DFT results

Crystal & Space group & experiment & Method & Remark & Volume per atom [Å3/atom] \\
\hline
orthorhombic Fe2 Pt3 & #43 & - & PBEsol & - & 14.0 \\
orthorhombic As1 K2 P1 Si1 & #46 & - & vdW-DF3-opt1 & - & 27.4 \\
trigonal Co2 Ni9 Pt1 & #164 & - & EAM (force field) & - & 11.1 \\
orthorhombic Ca2 Ga1 La1 N1 & #65 & - & PET-MAD-S 1.6 (machine-learned potential) & - & 23.7 \\
hexagonal B4 C4 Li3 Na1 & #187 & - & GAM & - & 8.3 \\
tetragonal Hf2 In1 Pt2 Sb1 & #122 & - & N12 & - & 20.7 \\
monoclinic As1 Ru1 S1 & #4 & - & PET-OMAD-S (machine-learned potential) & - & 16.0 \\
Mn8Co & I4/mmm & - & MACE-MPA-0 (machine-learned potential) & not the ground state & 11.1 \\
orthorhombic Co5 Ir1 Ti6 & #71 & - & r2SCAN & - & 13.7 \\
monoclinic Pb4 S1 Se2 Te1 & #12 & - & PBEsol & - & 28.9 \\
triclinic Ag2 Cd1 S2 Se2 Sn1 & #1 & - & r2SCAN & - & 26.3 \\
MgZnC2N4 & P2/m & - & PET-OMat-S (machine-learned potential) & - & 11.1 \\
monoclinic Al4 Ca2 La1 Si4 Y1 & #12 & - & r2SCAN+SOC & - & 22.0 \\
rhombohedral As3 Cd2 K1 Zn2 & #166 & - & PBEsol & - & 23.8 \\
rhombohedral Al1 Cr1 In2 O6 & #146 & - & LDA & - & 10.2 \\
orthorhombic Co1 Ge2 Ir1 Ta2 & #26 & - & r2SCAN & - & 14.7 \\
tetragonal C1 S3 Sc4 & #139 & - & BEEF-vdW & - & 16.8 \\
tetragonal Co1 Ru1 V2 & #123 & - & r2SCAN+rVV10 & - & 12.7 \\
triclinic As2 Cd1 Co1 Mg1 O8 & #1 & - & MACE-MPA-0 (machine-learned potential) & - & 13.5 \\
tetragonal Cu8 Ni1 & #139 & - & r2SCAN+rVV10 & - & 11.2 \\
BaCuBiAs & P4/nmm & - & SevenNet-0 (machine-learned potential) & - & 28.3 \\
MnRh3Pt & P21/m & - & PET-OMat-S (machine-learned potential) & not the ground state & 13.8 \\
tetragonal Ir2 Sc3 Sn1 & #123 & - & r2SCAN+D3(BJ)-ATM & - & 18.6 \\
CaZnPb & P63mc & - & r2SCAN & - & 24.8 \\
Ca2NH & R-3m & Ca2NH (Fd-3m): volume = 16.28 Å³/atom (293 K, diffraction) & r2SCAN & - & 16.0 \\
orthorhombic Cd3 Pb1 Se2 Te2 & #25 & - & HSE06 & - & 34.7 \\
monoclinic Ba4 Mg3 Si4 Sr1 & #6 & - & MACE-MPA-0 (machine-learned potential) & - & 30.0 \\
cubic Ba3 S5 Si1 & #215 & Ba3 S5 Si1 (Pnma): volume = 27.44 Å³/atom (diffraction) & PBEsol+D4 & - & 29.8 \\
monoclinic Ag2 Pt2 Sc1 Y1 & #6 & - & r2SCAN & - & 19.2 \\
triclinic Pd1 Ta5 & #2 & - & r2SCAN & - & 17.5 \\
tetragonal Ir1 Rh3 Sc6 Sn2 & #107 & - & SevenNet-0 (machine-learned potential) & - & 19.0 \\
rock-salt MgO & - & volume = 9.35 Å³/atom (300 K, diffraction) & r2SCAN & - & 9.2 \\